Computed values

## NiPdGe (space group No. 129)
r2SCAN+rVV10 results
DOS within ~0.2 eV of E<sub>F</sub>: 0.150 states/eV per atom

## InCu<sub>2</sub>Ag<sub>3</sub> (space group No. 187)
DFT-PBEsol results
DOS within ~0.2 eV of E<sub>F</sub>: 0.238 states/eV per atom
direction-averaged Drude plasma frequency: 7.165 eV
in-plane Drude plasma frequency: 7.076 eV
Drude ħω_p (c-axis component): 7.340 eV
directionally averaged resistivity–mean free path product: 10.88 10⁻¹⁶ Ω m²
ρλ perpendicular to the c-axis: 10.41 10⁻¹⁶ Ω m²

## Ti<sub>5</sub>Sc (space group No. 189)
LAK results
cell volume per atom: 19 Å3/atom

## NbHfN<sub>2</sub> (space group No. 187), superlattice with a 1 + 1 repeat
PET-OMat-S (machine-learned potential) results
formation energy: -1.4 eV per atom

## ZnHgSe<sub>2</sub> (space group No. 31)
DFT-HSE06 results
calculated band gap: 0.9 eV

## Zn<sub>3</sub>Hg<sub>4</sub>CdSe<sub>8</sub> (space group No. 160)
DFT-HSE06 results
calculated minimum direct band gap: 0.555 eV
harmonic average of the effective mass of holes over crystal directions: 0.238 m_e

## TiNi2 (space group Cmcm), +1% uniaxial strain along [010]
WC results
remark: doubtful: the average over energy may be far from the value at the Fermi level itself, and can even change the other way
DOS within ~0.2 eV of E<sub>F</sub>: 0.900 states/eV per atom

## Nb<sub>2</sub>WZrN<sub>4</sub> (space group No. 156)
DFT-PBEsol results
formation energy: -1.1 eV per atom

## SrZn2P2 (space group I4/mmm)
SCAN results
cell volume per atom: 20 Å3/atom

## ZnTiN2 (space group I-42d)
DFT-HSE06 results
calculated band gap: 2.7 eV

## TiSe (titanium monoselenide) (space group No. 187)
MACE-MPA-0 (machine-learned potential) results
cell volume per atom: 17 Å3/atom
lab value: TiSe (P63/mmc): volume 17.06 Å³/atom (diffraction)

## NiPdAg<sub>3</sub> (space group No. 10), external pressure of 16 GPa
HSE12 results
remark: doubtful
spin polarisation in the vicinity of the Fermi level: -2.26 %
maximum site-projected spin moment: 1.055 μB

## NiAs-type scandium monotelluride (space group No. 194), (11-20) biaxial strain, ε = -2%
DFT (LDA) results
cell volume per atom: 24 Å3/atom

## La<sub>3</sub>SeS<sub>2</sub> (space group No. 164)
r2SCAN+SOC results
DOS within ~0.2 eV of E<sub>F</sub>: 0.584 states/eV per atom

## Ga5P2AsSb2 (space group I-4m2), on the lattice of In5P2AsSb2
PET-MAD-S 1.6 (machine-learned potential) results
remark: without LO-TO splitting
highest optical phonon frequency at Γ: 283 cm^-1

## AuPt<sub>2</sub> (space group No. 139)
DFT-HSE06 results
remark: without LO-TO splitting
highest optical phonon frequency at Γ: 160 cm^-1

## PbBe<sub>3</sub>S<sub>3</sub>Se (space group No. 156)
DFT-HSE06 results
calculated minimum direct band gap: 1.294 eV

## Cd<sub>5</sub>Se<sub>3</sub>Te<sub>2</sub> (space group No. 44), (010) biaxial strain, ε = -0.8%
DFT-PBEsol results
remark: without LO-TO splitting
highest optical phonon frequency at Γ: 190 cm^-1

## HgMgSi<sub>2</sub>Sb<sub>4</sub> (space group No. 82)
DFT-PBEsol results
cell volume per atom: 30 Å3/atom

## B<sub>3</sub>P<sub>2</sub>Sb (space group No. 44), external pressure of 2 GPa
PET-OMat-S (machine-learned potential) results
cell volume per atom: 13 Å3/atom

## CdCa<sub>2</sub>I<sub>2</sub>Br<sub>4</sub> (space group No. 12)
HSE06+D3(BJ) results
harmonic average of the effective mass of holes over crystal directions: 0.887 m_e
G<sub>H</sub>: 9.61 GPa
Young's modulus (Voigt–Reuss–Hill average): 24.56 GPa
maximum zone-centre vibrational frequency of the computational cell: 238.8 cm^-1
ΔE<sub>mix</sub> vs. C2/m Ca<sub>2</sub>CdI<sub>6</sub> and C2/m Ca<sub>2</sub>CdBr<sub>6</sub>: 6.945 meV atom⁻¹
isotropic Poisson ratio (VRH): 0.277

## Ca2PdPtN2 (space group Pmmm)
DFT-r2SCAN results
cell volume per atom: 17 Å3/atom

## elpasolite cesium silver bismuth bromide
DFT-PBEsol results
remark: without LO-TO splitting
highest optical phonon frequency at Γ: 175 cm^-1
lab value: highest zone-centre phonon 177 cm⁻¹ (by Raman spectroscopy, on a single crystal)

## Al<sub>4</sub>Pt (space group No. 139)
EAM (force field) results
elastic stiffness coefficient c<sub>44</sub>: 44.55 GPa
isotropic Poisson ratio (VRH): 0.330
speed of sound (longitudinal, polycrystalline): 4.955 km/s
polycrystalline transverse sound velocity: 2.496 km/s
Debye characteristic temperature from elastic data: 332.2 K